Simulation summary

Ca2C3 [C2/m] was studied in HSE06, where its computed band gap equals 1.77 eV.

In the lab, ZrSe2 (P-3m1) shows a band gap of 1.12 eV (single crystal, optical absorption). Within HSE06, zirconium diselenide [R-3m] is found to have a computed band gap of 0.95 eV.

CdZrN2 [R-3m] was studied in r2SCAN, where its computed band gap equals 2.03 eV.

RbB5C [P4/nmm] was studied in r2SCAN, where its computed band gap equals 1.14 eV.

Within r2SCAN, CsLiHfSe3 [Cmcm] is found to have a computed band gap of 1.48 eV.

SrMg2As2 [P-3m1] was studied in HSE06, where its computed band gap equals 1.95 eV.

KSm2CuSe4 [Cmcm] was studied in HSE06 (remark: 4f levels left out), where its computed band gap equals 1.62 eV.

Within HSE06, LiSbSe2 [Cm] is found to have a computed band gap of 0.38 eV.

ilmenite-type zinc metagermanate was studied in HSE06, where its computed band gap equals 4.45 eV.

Cs2Sn2O3 [R-3m] was studied in HSE06, where its computed band gap equals 1.58 eV.

RbCl5 [I4/mmm] was studied in HSE06, where its computed band gap equals 3.87 eV.

Within HSE06, KCuZnS2 [I-4m2] is found to have a computed band gap of 2.57 eV.

YAgTe2 [P-42_1m] was studied in r2SCAN+rVV10, where its computed band gap equals 1.07 eV.

Within HSE06, L-Mg2NF is found to have a computed band gap of 3.68 eV.

KNaZn2As2 [P-3m1] was studied in HSE06, where its computed band gap equals 1.21 eV.

palladium tetrafluoride [Fdd2] was studied in HSE06, where its computed band gap equals 2.98 eV.